DFT results

orthorhombic Ge4SPoTe2 (space group Fmm2, #42), +0.8% (001) biaxial strain
functional: PBEsol
volume: 26 Å³ per atom

triclinic C5H5NTe3 (space group P-1, #2), -1.2% (001) biaxial strain
functional: rVV10
remark: doubtful: the cell isn't fully relaxed
volume: 15 Å³ per atom

tetragonal Na4SnPb3Br12 (sodium tin lead bromide) (space group I4/m, #87)
functional: PBEsol
volume: 36 Å³ per atom

cubic SrVO3 (space group Pm-3m)
functional: PBEsol
volume: 11 Å³ per atom
observed: volume = 11.32 Å³/atom (diffraction)

Bi3S4 (space group R-3m), -1.6% biaxial strain in the (0001) plane
functional: HSE06+D3(BJ)
volume: 25 Å³ per atom

tetragonal LaPt2SbAs (space group P4/nmm, #129)
functional: HSE06
volume: 21 Å³ per atom

trigonal ZrV4Se10 (zirconium vanadium selenide) (space group P-3m1, #164)
functional: rVV10
volume: 22 Å³ per atom

oP10-FeB4, +1.5% (001) biaxial strain
functional: PET-OMat-S (machine-learned potential)
volume: 7 Å³ per atom
observed: unstrained FeB4 (Pnnm): volume = 7.28 Å³/atom (diffraction)

tetragonal Rb2LiAuH6 (rubidium lithium gold hydride) (space group I4/mmm, #139), -1% axial strain in the [100] direction
functional: PET-OMat-S (machine-learned potential)
volume: 17 Å³ per atom

tetragonal CaTiO3 (space group I4/mcm), +0.8% uniaxial strain along [100]
functional: HSE06
volume: 11 Å³ per atom
observed: unstrained CaTiO3 (I4/mcm): volume = 11.76 Å³/atom (298 K, diffraction)

rhombohedral HfWTi3C5 (hafnium tungsten titanium carbide) (space group R3m, #160)
functional: PET-MAD-S 1.6 (machine-learned potential)
volume: 11 Å³ per atom

HfSe3 (space group P21/m), +2% uniaxial strain along [100]
functional: HSE06+D3
volume: 24 Å³ per atom